DFT results

hexagonal close-packed rubidium by WC => calculated band gap 0.00 eV; vs measured: Rb (phase not stated): band gap 0 eV (a metal, no gap)
orthorhombic ruthenium diboride by MS2 => calculated band gap 0.00 eV; vs measured: band gap 0 eV (a metal, no gap)